DFT results

formula; space group; experiment; theory; ΔHf [eV per atom]
LiHf2N3; #71; -; PBE; -1.4
KCuAu2S2; #11; -; PBEsol; -0.4
BaHgAsH; #160; -; HSE06; -0.4
Sr2TlN; #63; -; rev-vdW-DF2; -0.6
BaH2SI2; Pnma; -; r2SCAN+rVV10; -1.1
Rb2UZrO6; P4mm; -; r2SCAN; -3.1
PbThTe; #139; -; r2SCAN+rVV10; -1.0
Y3TcRuSi3; #36; -; r2SCAN; -0.8
orthorhombic HoFeO3; -; formation enthalpy = -1389 kJ/mol (compiled experimental thermochemistry); r2SCAN; -2.9
PbBeSiO4; Cm; -; r2SCAN; -2.5
CuZn2RhO4; #166; -; r2SCAN; -1.2
La2CI; #194; -; r2SCAN; -0.9
Li4MgWN4; #59; -; r2SCAN; -0.9
RbHgF3; #11; -; r2SCAN; -2.1
CuMgAlSe3; #8; -; HSE06; -1.0
MgGa2Si2O8; #64; -; r2SCAN; -2.6